Simulation summary

| Compound | Symmetry | System | Theory | Result | experiment |
|---|---|---|---|---|---|
| As₃CaRh₅ | Cmcm | - | r²SCAN+DMFT at 600 K with a fixed double counting, paramagnetic | band gap of the paramagnetic state from DMFT 0.0 eV; DMFT mass renormalization 1.13; DMFT Sommerfeld coefficient per mole of formula units 10.2 mJ/(mol K²); largest equal-time local moment along one axis in DMFT 1.21 μB; largest dynamically screened local magnetic moment along a single axis in the paramagnetic phase (DMFT) 0.06 μB | - |
| Si₂V₃W₃ | Pmm2 | double counting: fixed, bands: pbesol, kelvin: 600 | PBEsol+DMFT at 600 K with a fixed double counting, paramagnetic | band gap of the paramagnetic state from DMFT 0.0 eV; DMFT mass renormalization 1.14; DMFT Sommerfeld coefficient per mole of formula units 8.5 mJ/(mol K²); long-time local moment from DMFT 0.11 μB; instantaneous local moment from dynamical mean-field theory 1.833 μB | - |
| Zr2IrAl3 | R-3m | double counting: fixed, bands: r2scan, kelvin: 600 | r²SCAN+DMFT at 600 K with a fixed double counting, paramagnetic | band gap of the paramagnetic state from DMFT 0.0 eV; DMFT mass renormalization 1.01; DMFT Sommerfeld coefficient per mole of formula units 7.6 mJ/(mol K²); long-time local moment from DMFT 0.03 μB; instantaneous local moment from dynamical mean-field theory 1.258 μB | - |
| Hg-1212 (Hg-1212) | - | - | r²SCAN+DMFT at 600 K with a fixed double counting, paramagnetic | band gap of the paramagnetic state from DMFT 0.0 eV; instantaneous local moment from dynamical mean-field theory 0.774 μB | - |
| TaFeB3 | Cmcm | - | r²SCAN+DMFT at 600 K with a fixed double counting, paramagnetic | band gap of the paramagnetic state from DMFT 0.0 eV; instantaneous local moment from dynamical mean-field theory 1.77 μB; long-time local moment from DMFT 0.52 μB | - |
| Ni₂SnZr₂ | P4/mbm | - | PBEsol+DMFT at 600 K with a fixed double counting, paramagnetic | band gap of the paramagnetic state from DMFT 0.0 eV; DMFT mass renormalization 1.08; DMFT Sommerfeld coefficient per mole of formula units 6.7 mJ/(mol K²); largest equal-time local moment along one axis in DMFT 1.03 μB; largest dynamically screened local magnetic moment along a single axis in the paramagnetic phase (DMFT) 0.03 μB | - |
| Fe₅Si | P-3m1 | - | PBEsol+DMFT at 600 K with a fixed double counting, paramagnetic | band gap of the paramagnetic state from DMFT 0.0 eV; largest equal-time local moment along one axis in DMFT 2.60 μB; largest dynamically screened local magnetic moment along a single axis in the paramagnetic phase (DMFT) 2.30 μB | - |
| Ba₂GeRh | R3m | - | PBEsol+DMFT at 600 K with a fixed double counting, paramagnetic | band gap of the paramagnetic state from DMFT 0.0 eV; DMFT mass renormalization 1.10; DMFT Sommerfeld coefficient per mole of formula units 13.9 mJ/(mol K²); instantaneous local moment from dynamical mean-field theory 1.075 μB; long-time local moment from DMFT 0.10 μB | - |
| AlBi₂Ti₄ | I4/mcm | - | r²SCAN+DMFT at 600 K with a fixed double counting, paramagnetic | band gap of the paramagnetic state from DMFT 0.0 eV; DMFT mass renormalization 1.46; DMFT Sommerfeld coefficient per mole of formula units 36.1 mJ/(mol K²); largest equal-time local moment along one axis in DMFT 1.68 μB; largest dynamically screened local magnetic moment along a single axis in the paramagnetic phase (DMFT) 0.41 μB | - |
| Li2RuO3 | P21/m | double counting: following, bands: r2scan, kelvin: 600 | r²SCAN+DMFT at 600 K, paramagnetic | band gap of the paramagnetic state from DMFT 0.0 eV; largest dynamically screened local magnetic moment along a single axis in the paramagnetic phase (DMFT) 0.56 μB; largest equal-time local moment along one axis in DMFT 1.58 μB | Li2RuO3 (monoclinic dimerized honeycomb (valence bond crystal), P21/m): band gap 0.11 eV (single crystal, 300 K, infrared reflectance with Tauc-Lorentz fit) |
| CsCl-type titanium aluminide | - | double counting: fixed, bands: r2scan, kelvin: 600 | r²SCAN+DMFT at 600 K with a fixed double counting, paramagnetic | band gap of the paramagnetic state from DMFT 0.0 eV; DMFT mass renormalization 1.20; DMFT Sommerfeld coefficient per mole of formula units 5.3 mJ/(mol K²); long-time local moment from DMFT 0.19 μB; instantaneous local moment from dynamical mean-field theory 1.609 μB | TiAl (P4/mmm): band gap 0 eV (metallic, no gap) |
| CoGeLaN | P4/nmm | - | r²SCAN+DMFT at 600 K with a fixed double counting, paramagnetic | band gap of the paramagnetic state from DMFT 0.0 eV; DMFT mass renormalization 1.23; instantaneous local moment from dynamical mean-field theory 1.384 μB; long-time local moment from DMFT 0.14 μB | - |